Computed values

Experiment gives unstrained AuSn4 (Aea2) a volume of 24.84 Å³/atom (diffraction). Calculations on η-AuSn4 [Ccce] (+3% uniaxial strain along [100]) with DFT-r2SCAN yield a mean atomic volume of 25.7 Å³/atom.

Calculations on PbCd3Zn2Se6 [No. 8] with DFT-r2SCAN yield a mean atomic volume of 27.1 Å³/atom.

With DFT (LDA), we obtain for BeZnS2 [No. 31] a mean atomic volume of 16.0 Å³/atom.

With vdW-DF2, we obtain for Ag2CdSnSTe3 [No. 8] a mean atomic volume of 35.3 Å³/atom.

With PET-OMAD-S (machine-learned potential), we obtain for BeMgCd2Te4 [No. 111] (-0.8% (001) biaxial strain) a mean atomic volume of 30.4 Å³/atom.

With DFT-PBEsol, we obtain for AlPSe4 [No. 82] a mean atomic volume of 25.3 Å³/atom.

In the lab, KAlSiO4 (P63) shows a volume of 14.32 Å³/atom (diffraction). With DFT-HSE06, we obtain for KAlSiO4 [No. 82] a mean atomic volume of 15.5 Å³/atom.

With mBEEF, we obtain for SnSi6C [P3m1] (at 10 GPa) a mean atomic volume of 17.4 Å³/atom.

Calculations on silver bismuth tungstate [No. 82] with WC yield a mean atomic volume of 13.4 Å³/atom.

With optB86b-vdW, we obtain for PbSnSSe [No. 160] a mean atomic volume of 26.7 Å³/atom.

Calculations on HfPd [No. 51] with vdW-DF-cx yield a mean atomic volume of 17.6 Å³/atom.

Calculations on Zr4CN3 [No. 65] with SevenNet-l3i5 (machine-learned potential) yield a mean atomic volume of 12.5 Å³/atom.

With MACE-MPA-0 (machine-learned potential), we obtain for CdIn2HfO6 [No. 146] a mean atomic volume of 13.4 Å³/atom.

With rVV10, we obtain for MoBr6 [No. 148] (P = 8 GPa) a mean atomic volume of 23.7 Å³/atom.

With DFT-HSE06, we obtain for Hf2AuC [No. 160] a mean atomic volume of 16.5 Å³/atom.

In the lab, unstrained BiInO3 (Pna21) shows a volume of 13.99 Å³/atom (diffraction). With DFT-r2SCAN, we obtain for perovskite bismuth indate [No. 33] (+1.2% (001) biaxial strain) a mean atomic volume of 14.3 Å³/atom.

Experiment gives KLiTe (P4/nmm) a volume of 30.12 Å³/atom (diffraction). Calculations on KLiTe [No. 194] with PET-OMAD-S (machine-learned potential) yield a mean atomic volume of 30.2 Å³/atom.

With DFT-HSE06, we obtain for CdBe4S2Se3 [No. 44] a mean atomic volume of 17.8 Å³/atom.

With r²SCAN+SOC, we obtain for InSnF5 [No. 71] (+1.5% (001) biaxial strain) a mean atomic volume of 21.1 Å³/atom.

Calculations on Mn2FeAl [No. 123] with SevenNet-0 (machine-learned potential) yield a mean atomic volume of 12.4 Å³/atom.

With DFT-PBEsol, we obtain for MgTiNi4 [No. 216] a mean atomic volume of 12.3 Å³/atom.

Calculations on Pb2Ge2SeTe3 [No. 166] with DFT (LDA) yield a mean atomic volume of 27.4 Å³/atom.

Calculations on Rb2PdH6 [Fm-3m] with MACE-MPA-0 (machine-learned potential) yield a mean atomic volume of 17.5 Å³/atom.

With rVV10, we obtain for BClBrI [No. 11] (P = 3 GPa) a mean atomic volume of 26.1 Å³/atom.

With DFT-HSE06, we obtain for Nb8In [No. 69] a mean atomic volume of 18.2 Å³/atom.

With DFT-r2SCAN, we obtain for SrAl2Te4 [No. 66] a mean atomic volume of 34.0 Å³/atom.

With optB88-vdW, we obtain for Ni7Zn [No. 225] a mean atomic volume of 11.1 Å³/atom.

With DFT-r2SCAN, we obtain for CuNiSn [P4/nmm] a mean atomic volume of 15.0 Å³/atom.

With DFT-PBEsol, we obtain for Pb5SSe2Te2 [R3m] a mean atomic volume of 29.7 Å³/atom.

With rVV10, we obtain for Hf2VS3Te3 [No. 156] a mean atomic volume of 25.4 Å³/atom.

With SCAN+rVV10, we obtain for AgPbInS3 [No. 8] a mean atomic volume of 26.4 Å³/atom.

With PET-OMat-S (machine-learned potential), we obtain for NiCo2Ga3 [No. 123] a mean atomic volume of 12.1 Å³/atom.